{"compound": "zirconium silicide (Zr2Si)", "space_group": "I4/mcm", "system": "-0.75% uniaxial strain along [001]", "method": "DFT-PBEsol", "volume [Å³/atom]": 19, "experiment": "unstrained Zr2Si (I4/mcm): volume 19.39 Å³/atom (diffraction)"}
{"compound": "AuAgB2S4", "space_group": "I-4", "method": "PET-MAD-S 1.6 (machine-learned potential)", "volume [Å³/atom]": 16}
{"compound": "W2Mo2NbCrC6", "space_group": "Cm", "system": "-3.6% biaxial strain in the (001) plane", "method": "DFT-r2SCAN", "volume [Å³/atom]": 10}
{"compound": "zirconium sulfide (Zr2S3)", "space_group": "C2/m", "method": "DFT-r2SCAN", "volume [Å³/atom]": 21}